According to r²SCAN, harmonic, Sc2TaC2 (C2/c) has a maximum phonon energy ħω_max (r²SCAN) of 704 cm^-1, a lowest cell-doubling phonon frequency (r2SCAN, negative if imaginary) of 86 cm^-1 and a first phonon bandgap edge ratio f_upper/f_lower from r2SCAN (1 when no gap exists) of 1.317.

According to r²SCAN+rVV10, pyrite-type MgSe2 has a lattice thermal conductivity along the most conductive direction at 300 K (BTE, r2SCAN) of 7.40 W/m·K.

According to r²SCAN+D4, Sb8Te9 (R-3m, #166) has a ρ_calc of 6.32 g/cm3, an E_hull (compound itself excluded from the hull) of -1 meV per atom and a DOS at E_F of 0.01 per eV per atom.

According to DFT-r2SCAN, a (211)-oriented HfRh2Si surface (Fm-3m, #225) (remark: perhaps lowered by a distortion) has a surface energy of 1.4 J m-2.

According to DFT-HSE06, In3ScS6 (R3, #146) has a calculated bandgap of 2.3 eV.

At the DFT-r2SCAN level, InPd2Se3 (P-3m1, #164) shows a modulus of elasticity in shear of 23 GPa and a Young's modulus of elasticity of 61 GPa.

At the DFT-r2SCAN level, GaAg5Li2 (Pbam, #55) shows a formation energy per atom of -0.1 eV/atom.

At the DFT-r2SCAN level, Zr2BiO2 (I4/mmm, #139) shows a total magnetic moment per atom of 0.0 μ_B/atom.

At the r²SCAN+DMFT at 600 K with a fixed double counting level, Ir3Fe5 (Cmmm, #65) shows a daylight transmittance of a 10 nm film of the metal from dynamical mean-field theory of 16 %, a band gap in the paramagnetic state (DMFT optics) of 0.0 eV, a conductivity spectral weight from 0 to 0.5 eV in DMFT, normalised to its band-theory value of 58 %, a DMFT-calculated linear absorption coefficient for 5000 nm light of 37.7 per μm, a DMFT-calculated reflectivity R at λ = 5000 nm of 88 % and a solar absorptance α_s of a planar surface (DMFT) of 28.5 %.

According to r²SCAN+D4, α-MoHg2O4 has a lattice thermal conductivity along the most conductive direction at 300 K (dispersion-corrected r2SCAN) of 3.7 W/m·K.

According to strained cells' levels (r²SCAN, without spin-orbit coupling), InCd2AgS4 (Pmn21, #31) (temperature: 600, bands: hse06, carriers: holes, doping: 19) has a hole deformation potential Ξ_h of 2.2 eV.

According to DFT-r2SCAN, AlFeMn (P63/mmc, #194) has a ρ_calc of 5.71 g/cm3, an E_hull (compound itself excluded from the hull) of 68 meV per atom, a cohesive energy per atom of 3.99 eV/atom and a DOS at E_F of 0.27 per eV per atom.

According to r²SCAN+rVV10, IrMnO4 (Cmmm, #65) has an average volume per atom of 10 Å3/atom.

According to r²SCAN+rVV10, ordered CdGeAs1.5P0.5 (C2, #5) has an average volume per atom of 24 Å3/atom.

At the r²SCAN+rVV10 level, a (10-14)-oriented Bi10Te3 surface (R-3m, #166) shows a WF of 4.1 eV.

According to r²SCAN+rVV10, ordered ZnTe0.8S0.2 (Imm2, #44) has a total magnetic moment per atom of 0.0 μ_B/atom.

According to r²SCANh, Ta3Ba2RbO10 (P4/mmm, #123) (remark: without LO-TO splitting) has a highest optical phonon frequency at Γ of 967 cm^-1.

According to DFT-HSE06, monoclinic Gd2O3 (C2/m, #12) has a calculated bandgap of 5.3 eV. Measurements on it find an optical gap of 5.1 eV (roughly, at an unstated temperature, by electron energy-loss spectroscopy, on a thinned polycrystal).

At the DFT-r2SCAN level, SnNbZr (I4/mmm, #139) shows a middle principal plasma frequency normalised by the highest of 1, a solar absorptance of a flat surface of 44 %, a light transmittance τ_v of a layer of thickness 200 nm under daylight illumination of 0.00 %, a −ε_1/ε_2 at 555 nm of 0.01, a reflectance (555 nm) of 53 % and a difference in %R between polarizations (λ = 555 nm) of 2 points.

At the DFT-r2SCAN level, CrB-type CaSi shows an average volume per atom of 24 Å3/atom. When it is measured, the volume is 24.22 Å³/atom (diffraction).

At the Boltzmann equation in r²SCAN, with Ti's mass set to 181 level, TaTiLuO6 (P21/c, #14) (temperature: 300, mass of: Ti, mass: 181.0) shows an average lattice thermal conductivity at 300 K (BTE, r2SCAN) with the atomic mass of one element changed of 3.73 W/m·K, a lattice thermal conductivity along the most conductive direction at 300 K (BTE, r2SCAN, atomic mass of one element changed) of 4.92 W/m·K, a lattice thermal conductivity along the least conductive direction at 300 K (BTE, r2SCAN, one element's atomic mass modified) of 2.61 W/m·K, a ratio of κ_ph along the most conductive direction to that along the least conductive at 300 K with one element assigned a different mass (Boltzmann transport, r²SCAN meta-GGA) of 1.88, a direction-averaged κ_L at 300 K without isotope scattering (r2SCAN phonon BTE, modified atomic mass for one element) of 3.74 W/m·K and a r²SCAN BTE mode-averaged phonon linewidth normalized by frequency at 300 K with mass substitution on one element of 2.06 %.

According to DFT-r2SCAN, GaNi3 (Pm-3m, #221) has a largest site-resolved magnetic moment of 0.38 μB, a μ_0M of 0.25 T, a magnitude of the spin polarization at the Fermi level of 59 % and an energy of the lowest non-ferromagnetic order relative to the ferromagnetic state of 29 meV per magnetic atom. In experiments on GaNi3 (Pm-3m), the saturation moment per atom is 0.029 μB (doped with 0.1 at.% Fe; printed per Fe atom, magnetization).

According to DFT-r2SCAN, GaCdAgTe3 (I-42d, #122) (temperature: 300) has a lattice thermal conductivity along the most conductive direction at 300 K (BTE, r2SCAN) of 1.79 W/m·K, a lattice contribution to the thermal conductivity at 300 K (directional average, single isotope per element, r2SCAN + BTE) of 1.75 W/m·K, a 4-phonon to total scattering rate ratio for heat-carrying modes (phonon BTE, r2SCAN, 300 K) of 20.2 %, a phonon MFP at 50% of cumulative κ_L at 300 K from the Boltzmann transport equation with r2SCAN of 106.7 nm, a phononic thermal conductivity κ_ph parallel to the crystallographic a axis at 300 K from the BTE at the r2SCAN level of 1.79 W/m·K and a lattice contribution to the thermal conductivity along b at 300 K (Boltzmann transport, r2SCAN meta-GGA) of 1.79 W/m·K.

According to r²SCAN+U, V6O13 (C2/m, #12) has a ρ_calc of 3.92 g/cm3, an E_hull (compound itself excluded from the hull) of -2 meV per atom and a DOS at E_F of 0.10 per eV per atom. In the lab, it shows a density of 3.9 g/cm³ (monoclinic).